Computed values

crystal & symmetry & system & theory & remark & result & experiment \\
\hline
Mo1 Nb2 Se8 W1 & Imm2 & - & rev-vdW-DF2 & - & electronic density of states near the Fermi level (within about 0.4 eV) 0.434 states/eV per atom & - \\
C2 K2 Pd1 & P$\bar{3}$m1 & - & GGA-PBEsol & - & static dielectric constant κ 11.0 & - \\
Al2 Ga1 In4 P7 & R3m & uniaxial strain ∥ [11$\bar{2}$0]: -3% & GGA-PBE & - & average volume per atom 23.6 A^3/atom & - \\
Cr2 Pt1 Se2 Te4 & P3m1 & ε$_{biax}$ = +3% in the (0001) plane & revPBE & - & electronic density of states near the Fermi level (within about 0.2 eV) 0.455 states/eV per atom; electron spin polarization in an energy window around E$_{F}$ 34.33 %; highest spin moment of any atom 2.768 μ_B & - \\
Au1 Pd1 Sn8 & C222 & - & PET-OMAD-S (machine-learned potential) & - & ΔH$_{f}$ -0.21 eV per atom & - \\
Cd1 Ge2 S5 Si1 & Cm & - & HSE06@PBE & - & calculated band gap 0.68 eV & - \\
C6 Pb1 Si5 & P31m & - & GGA-PBE & without LO-TO splitting & maximum zone-center phonon frequency (no LO-TO splitting) 865 cm⁻¹ & - \\
rock salt NaCl & - & - & r²SCAN & - & average volume per atom 22.1 A^3/atom & volume = 22.43 Å³/atom (298 K, diffraction) \\
bcc Fe & Im-3m & - & GGA-PBE & - & magnetic moment 2.17 Bohr magnetons per atom & saturation moment per atom = 2.2 μB (bulk) \\
Mo1 Nb2 O8 Zr1 & Pmm2 & uniaxial strain ∥ [010]: -3% & r²SCAN+rVV10 & - & calculated band gap 0.00 eV & - \\
GeBi2Se2Te2 & - & sheet & GGA-PBEsol & - & lattice parameter a 4.151 Å; mean distance to the closest neighbouring atom 2.911 Å; thickness d from the bottommost to the topmost atom 10.71 Å & - \\
Mo2 Re1 Se8 W1 & Pmm2 & ε$_{biax}$ = -2% in the (010) plane & optB86b-vdW & - & electronic density of states near the Fermi level (within about 0.4 eV) 0.212 states/eV per atom & - \\